HISS predicts that orthorhombic ScSmO$_{3}$ (No. 62) has a calculated band gap of 5.5 eV. As measured, ScSmO3 (Pnma) has a band gap of 5.55 eV (film, ellipsometry).
HSE gives a neutral Si vacancy (site 6 of 9) in GeSi9C2 (Pmm2) (48-atom cell, from the pure elements) (remark: doubtful: it includes the strain energy of another functional's geometry) a formation energy of 2.4 eV.
r²SCAN predicts that a neutral Pt vacancy (10-fold site) in LaPt3Sn (P4mm) (30-atom cell, from the pure elements) has a formation energy of 1.6 eV.
r²SCAN predicts that TiCoGe (P31m) (remark: doubtful: it relaxed to a cell whose proportions differ from the given one's by over 8%) has a density of states within about 0.4 eV of the Fermi level of 0.593 states/eV per atom, a spin polarisation near the Fermi level of 15.73 % and a largest spin moment on one atom of 1.391 μB.
GGA-PBEsol gives a neutral Si vacancy in YAuSi (P63/mmc) (24-atom cell, from the pure elements) a formation energy of 2.1 eV.
HSE predicts that cubic Al$_{12}$Ru (No. 204) has a density of states within about 0.4 eV of the Fermi level of 0.228 states/eV per atom.
HSE predicts that a (0 1 0) slab of monoclinic V$_{2}$AlTiC$_{4}$ (No. 12) (7.4 Å thick film) (remark: doubtful: it includes the strain energy of another functional's geometry) has a surface energy of 3.3 J/m2.
GAM gives a slab model of the (010) surface of ordered Mg$_{0.2}$Cd$_{0.8}$Se (approx. thickness: 9 Å, orientation: {110} (parent cubic basis), substitution: Te for outermost Se) an electron affinity of 3.7 eV.
GGA-PBEsol predicts that a (0 0 1) slab of orthorhombic Pd$_{2}$PtZr (No. 63) (9.2 Å thick film) has a density of states within about 0.2 eV of the Fermi level of 0.324 states/eV per atom.
r²SCAN gives a neutral vacancy on the indium sublattice (V$_{\mathrm{In}}$) (site 1 of 4) in monoclinic Ga$_{2}$In$_{4}$P$_{5}$As (No. 8) (36-atom simulation cell) a mean outward shift of the defect site's first shell of neighbours of -0.161 Å and a largest shift of a host atom of 0.457 Å.
GGA-PBEsol gives a neutral gallium-on-boron antisite (Ga$_{\mathrm{B}}$) in orthorhombic GaIn$_{2}$BAs$_{4}$ (No. 25) (32-atom simulation cell) a calculated gap between filled and empty levels of 0.000 eV.
sX-LDA predicts that kesterite ZnCu$_{2}$SiS$_{4}$ has a calculated band gap of 3.1 eV. In experiments on ZnCu2SiS4 (orthorhombic, wurtzite-derived, Pmn21), the band gap is 2.94 eV.
r²SCAN+D3(BJ) gives a neutral vacancy on the hafnium sublattice (V$_{\mathrm{Hf}}$) (site 1 of 3) in trigonal Pt$_{2}$Hf$_{3}$S$_{3}$Se$_{7}$ (No. 156) (45-atom simulation cell) a mean outward shift of the defect site's first shell of neighbours of -0.051 Å and a largest shift of a host atom of 0.306 Å.
WC gives Au substituting for Si (site 2 of 4) in SiO2 (P1) (1 in 8) a net spin moment of the cell of 1 μB and a largest spin moment on one atom of 0.410 μB.
r²SCAN predicts that Ta3W3Mo (Cm) has a density of states within about 0.4 eV of the Fermi level of 0.619 states/eV per atom.
LDA gives a (11$\bar{2}$0) slab of trigonal RhKSe$_{2}$ (No. 164) (9.6 Å thick film) an ionization potential of 3.8 eV.
GGA-PBEsol gives the (110) surface of GaAlGe (F-43m) (8.8 Å film) a surface energy of 0.8 J/m2.
HSE predicts that a (0001) slab of rhombohedral Ni$_{3}$Ta (No. 166) (12.8 Å thick film) has a calculated band gap of 0.0 eV.
r²SCAN gives N substituting for O (3-fold site) in PdAgO3 (Cmmm) (1 in 18) a density of states within about 0.4 eV of the Fermi level of 0.349 states/eV per atom.
GGA-PBEsol predicts that a 2D form of NbSe$_{5}$ has a density of states within about 0.4 eV of the Fermi level of 0.339 states/eV per atom.
r²SCAN predicts that a (11$\bar{2}$0) slab of rhombohedral PtSrBaSi (No. 160) (10.7 Å thick film) has a mean distance to the nearest neighbour of 2.772 Å, a distance between the film's outermost nuclei of 9.329 Å and a shortest distance between two atoms of 2.363 Å.
GGA-PBEsol gives orthorhombic CuPdSr$_{2}$As$_{4}$ (No. 38) a bulk modulus of 76 GPa.
WC gives tetragonal ordered Cu$_{4}$Si$_{0.5}$Ge$_{0.5}$ (No. 83) a density of states within about 0.4 eV of the Fermi level of 0.255 states/eV per atom.
HSE gives a (10$\bar{1}$0) slab of hexagonal Ni$_{3}$Pd$_{3}$Ge$_{2}$Si (No. 189) (21.5 Å thick film) (remark: doubtful: it includes the strain energy of another functional's geometry) a surface energy of 1.6 J/m2.
HSE predicts that Pt substituting for Co in Zr2Co3Al (P63/mmc) (16.7% Pt) (remark: doubtful: the average over energy may be far from the value at the Fermi level itself, and can even change the other way) has a density of states within about 0.4 eV of the Fermi level of 0.534 states/eV per atom.
PET-MAD-S 1.6 (machine-learned potential) gives NaTaN2 (I-42d) a volume of 16 Å³/atom.
HSEsol gives a (1 0 0) slab of tetragonal AuAgCs$_{2}$Cl$_{2}$Br$_{4}$ (No. 139) (7.5 Å thick film) a calculated band gap of 2.2 eV.
HSE gives a neutral vacancy on the aluminum sublattice (V$_{\mathrm{Al}}$) (6-fold site) in hexagonal SnAl$_{5}$Sr$_{5}$ (No. 187) (44-site supercell, all Δμ = 0 relative to the elemental phases) (remark: doubtful: it includes the strain energy of another functional's geometry) a formation energy of 1.6 eV.
r²SCAN gives orthorhombic Al$_{3}$Au$_{2}$NiZrSc$_{2}$ (No. 38) a lattice constant a of 3.565 Å, a lattice constant b of 12.44 Å, a lattice constant c of 7.108 Å, a density of 7.529 g/cm³, a mean distance to the nearest neighbour of 2.649 Å and a shortest distance between two atoms of 2.469 Å.
r²SCAN gives a neutral vacancy on the indium sublattice (V$_{\mathrm{In}}$) (site 3 of 5) in trigonal GaIn$_{5}$P$_{4}$Sb$_{2}$ (No. 156) (36-atom simulation cell) (remark: doubtful) a net spin moment of the cell of 0.333 μB and a largest spin moment on one atom of 0.038 μB.
r²SCAN predicts that hexagonal Ti$_{3}$Zr$_{3}$GeSi$_{2}$ (No. 189) has a formation energy of -0.8 eV/atom.
HISS gives a 2D form of monoclinic ordered HfS$_{1.6}$Se$_{0.4}$ (No. 12) (2L) an ionization potential of 7.1 eV.